Computed values

## tetragonal Ti<sub>4</sub>Fe in I4/m, at 6 GPa
r²SCAN-L results
cell volume per atom: 14.7 Å3/atom

## orthorhombic In<sub>4</sub>AlPAs<sub>4</sub> in Imm2
GGA-PBEsol results
cell volume per atom: 26.4 Å3/atom

## cubic TiMn<sub>2</sub>Ga in Fm-3m
r²SCAN+rVV10 results
remark: doubtful
cell volume per atom: 14.0 Å3/atom

## AlB2-type TaB<sub>2</sub>, (10-10) plane strained biaxially by +2.4%
PET-MAD-S 1.6 (machine-learned potential) results
cell volume per atom: 9.4 Å3/atom
measured: unstrained TaB2 (P6/mmm): volume = 8.93 Å³/atom (diffraction)

## orthorhombic Al<sub>2</sub>InGaPSb<sub>3</sub> in Amm2
HSE results
cell volume per atom: 28.3 Å3/atom

## tetragonal NiCu<sub>4</sub>Al<sub>5</sub> in P4/mmm
r²SCAN results
cell volume per atom: 12.6 Å3/atom

## orthorhombic Nb<sub>2</sub>Co<sub>5</sub>Ni in Cmmm
r²SCAN results
cell volume per atom: 12.2 Å3/atom

## monoclinic InGaY<sub>4</sub>As<sub>6</sub> in Cm
MACE-MPA-0 (machine-learned potential) results
cell volume per atom: 29.3 Å3/atom

## TiRhCu2 in P4/mmm
SCAN results
cell volume per atom: 12.9 Å3/atom

## triclinic Na<sub>2</sub>TlBiI<sub>3</sub>Br<sub>3</sub> in P1
r²SCAN results
cell volume per atom: 38.3 Å3/atom

## cubic Hf<sub>3</sub>PbO<sub>8</sub> in P-43m
GGA-PBEsol results
cell volume per atom: 11.3 Å3/atom

## ZrSiC2 in Cm
PET-OMAD-S (machine-learned potential) results
cell volume per atom: 12.2 Å3/atom

## tetragonal ScCoFeGe<sub>2</sub> in I-4m2, (001) plane strained biaxially by -1.5%
r²SCAN results
cell volume per atom: 14.4 Å3/atom

## monoclinic Ba<sub>5</sub>Te<sub>3</sub>SSe in Cm
HSE results
cell volume per atom: 39.9 Å3/atom

## hexagonal Zr<sub>3</sub>Ga in P6<sub>3</sub>/mmc
PET-OMat-S (machine-learned potential) results
cell volume per atom: 20.8 Å3/atom

## orthorhombic InAl<sub>2</sub>N<sub>3</sub> in Imm2, (010) plane strained biaxially by +0.5%
r²SCAN results
cell volume per atom: 12.0 Å3/atom